First-principles data

Pt3Fe (R-3m, no. 166)
functional: EAM (force field)
volume per atom: 13.9 Å³/atom
expt.: Pt3Fe (Pm-3m): volume 14.42 Å³/atom (diffraction)

Cs2BaZrS4 (P-3m1, no. 164)
functional: RPBE
volume per atom: 33.0 Å³/atom